Calculated properties

DFT-PBE gives ZrMoN2 (P-6m2, hexagonal) a density of electronic states g(E) within roughly 0.2 eV on either side of the Fermi level of 0.405 states/eV per atom and a mean Fermi speed of 4.614 10⁵ m/s.

SevenNet-0 (machine-learned potential) gives KMnH3 (Pm-3m, cubic) an average volume per atom of 11 Å3/atom.

CHGNet 0.3.0 (machine-learned potential) gives ZrOS (F-43m) an average volume per atom of 16 Å3/atom. When ZrOS (P213) is measured, the volume is 15.40 Å³/atom (diffraction).

revTPSS gives W3GeSi5 (Cm, monoclinic) a density of electronic states g(E) within roughly 0.2 eV on either side of the Fermi level of 0.094 states/eV per atom.

DFT-PBEsol predicts that VMoO5 (I4mm, tetragonal) has a heat of formation of -2.1 eV/atom.

DFT-PBE predicts that a freestanding sheet of InGaS2 (in the unit cell of InGaSe2) has an average nearest-neighbor distance ⟨dNN⟩ of 2.452 Å, an out-of-plane distance between the outermost atoms of 4.819 Å and an average nearest-neighbor distance at the 3-coordinate S site of 2.507 Å.

DFT-PBEsol predicts that Li2NiW2O8 (P-1, triclinic) has a magnetic moment per atom of 0.2 μ_B/atom.

DFT-PBE predicts that GePb7 (P-43m, cubic) has an average volume per atom of 41 Å3/atom.

DFT-PBE predicts that HfSi5N8 (I-4, tetragonal) has a crystallographic density Dx of 4.792 g/cm³, an average nearest-neighbor distance ⟨dNN⟩ of 1.767 Å, a lattice parameter a of 6.703 Å, a unit cell dimension c of 6.648 Å and an average nearest-neighbor distance at the 4-coordinate Hf site of 1.995 Å.

HSEsol gives ScAl3O6 (P-3m1, trigonal) a calculated E_gap of 5.8 eV.

DFT-PBEsol gives GaAl5N6 (P3m1, trigonal) (in the unit cell of InAl5N6) an average nearest-neighbor distance ⟨dNN⟩ of 1.935 Å and an average nearest-neighbor distance at the 4-coordinate Ga site of 1.970 Å.

MACE-MPA-0 (machine-learned potential) gives RuCo2NiSi8 (Cm, monoclinic) a bulk elastic modulus of 172 GPa.